DFT results

When GaAl₇N₂As₆ (space group Pm, #6) is calculated with DFT-r2SCAN, the mass density is 3.944 g/cm3, the average nearest-neighbor distance ⟨dNN⟩ is 2.199 angstrom, the lattice parameter a is 6.570 angstrom, the length of lattice vector b is 3.818 angstrom, the cell length c is 12.56 angstrom and the β (conventional cell) is 100.5 °.
We ran r2SCAN+D3(BJ) on C2H8CdI2N4O2 (space group P21/c) and found that its theoretical direct gap Eg,dir is 3.463 eV.
When RhCo₃ (space group P-6m2, #187) (-0.5% uniaxial strain along [0001]) is calculated with r2SCAN+rVV10, the magnetic moment is 1.5 μB/atom.
We ran DFT-r2SCAN on wurtzite HgTe and found that its cell volume per atom is 36 Å^3/atom. In experiments on HgTe (F-43m), the volume is 33.85 Å³/atom (diffraction).